[LDA] InCu in P63/mmc, hexagonal: volume = 17.8 Å³/atom
[PET-MAD-S 1.6 (machine-learned potential)] T′-La2CuO4 in I4/mmm (remark: without LO-TO splitting): top optical phonon = 485 cm-1; vs lab value: La2CuO4 (Cmce): highest zone-centre phonon 684 cm⁻¹ (10 K, infrared reflectance with Kramers-Kronig analysis)
[r2SCAN] HgSe in P42/mnm, tetragonal: volume = 31.3 Å³/atom; vs lab value: HgSe (F-43m): volume 27.98 Å³/atom (diffraction)
[r²SCAN+D3(BJ)] NaCdPO4 in I-4, tetragonal, -3% equibiaxial strain in (100): theoretical band gap = 3.73 eV